compound  space group  case  experiment  theory  theoretical smallest direct gap [eV]
Ga2AlAs3 (11-20) surface  P3m1  10.1 Å thick film  -  PBE+D3(BJ)  1.149
Bi2Te3  R-3m  two-dimensional (2D) nanosheet, 3-layer slab  bulk Bi2Te3 (R-3m): smallest direct gap = 0.18 eV  HSE06@PBE  0.718
GaBN2 (11-20) surface  P3m1  5.7 Å thick film  -  vdW-DF-cx  1.976
polar orthorhombic ZrO2 (010) surface  -  15.2 Å thick film  bulk ZrO2 (monoclinic, P21/c): smallest direct gap = 5.3 eV (electron energy loss spectroscopy)  HSE06@PBE  5.276